With r²SCAN, we obtain for Ba2ZnF6 (P-3m1, trigonal) (uniaxial strain ∥ [0001]: +1.5%) a calculated minimum vertical band gap of 6.714 eV.
With HSE, we obtain for ScGaAlN3 (I4mm) (+0.8% uniaxial strain along [001]) a calculated VBM–CBM gap of 1.98 eV.
Calculations on CuSn2GaO4 (C2/m, monoclinic) (uniaxial ε_[001] = +3%, ε⊥ = 0) with HSE yield a calculated minimum vertical band gap of 2.498 eV, a strain energy of 7.735 meV per atom and a σ (uniaxial, tension positive) of 5.518 GPa.
Calculations on BaAu2SiS3Se (P1, triclinic) with r²SCAN yield a lowest zone-centre optic mode frequency (negative when imaginary) of 33.37 cm-1, a mean electronic dielectric constant ε∞ of 5.864 and a n_avg (long-wavelength limit, mean over directions) of 2.422.
With DFT-LDA, we obtain for MgTiIrRh (F-43m, cubic) a ΔHf of -0.78 eV atom⁻¹.
Calculations on Mn4Zn3GaGe4 (Amm2, orthorhombic) with PBEsol+DMFT yield a largest screened d-shell local moment in the paramagnetic phase of 2.396 μB and a highest instantaneous on-site magnetic moment of the d electrons of 2.863 μB.
With r2SCAN+rVV10, we obtain for Hf3Ru2Ir (P4/mmm, tetragonal) (remark: doubtful: it includes the strain energy of another functional's geometry) a ΔHf of -0.93 eV atom⁻¹.
Calculations on eta-Ti3N2 (R-3m) with DFT-LDA yield an average DOS within approximately ±0.2 eV of the Fermi level of 0.541 states/eV per atom.
Calculations on Rb2O (P42/mnm) with OFR2 yield a volume per atom of 29.7 Å3/atom. Experiment gives Rb2O (Fm-3m) a volume of 25.52 Å³/atom (diffraction).
With PET-MAD-S 1.6 (machine-learned potential), we obtain for ordered Mg0.5Hg0.5Te (P3m1, trigonal) a volume per atom of 34.7 Å3/atom.
Calculations on Sr2PtZn (R3m, rhombohedral) with DFT-LDA yield a ΔHf of -0.58 eV atom⁻¹.
With DFT-LDA, we obtain for Ba2SrMg2As4 (C2/m, monoclinic) a calculated VBM–CBM gap of 0.00 eV.
With HSE, we obtain for CaCu4In (F-43m) (-0.75% uniaxial strain along [001]) (remark: without LO-TO splitting) a top zone-centre optical mode of 235 cm-1.
With HSE, we obtain for EuCuSF (P4/nmm, tetragonal) a magnetic moment of 1.75 μB per atom.
With GGA-PBEsol, we obtain for CoPt2Cu (Pmmm, orthorhombic) a ΔHf of -0.10 eV atom⁻¹.
With SOGGA11, we obtain for Y3PtZn2 (P-3m1) (on the lattice of Sc3PtZn2) an average DOS within approximately ±0.2 eV of the Fermi level of 0.545 states/eV per atom.